First-principles data

Experiment gives bulk Ge2SSe (alloy, Pnma) a band gap of 1.28 eV (optical absorption). A 2D form of Ge2SSe in P21/m, No. 11 (layer count 1) was studied in HSE06@PBE, where its calculated electronic band gap equals 1.72 eV. Within PBE+D3, Sb2STe2 in P3m1, No. 156 is found to have a calculated HOMO-LUMO energy gap ΔE_HL of 0.000 eV.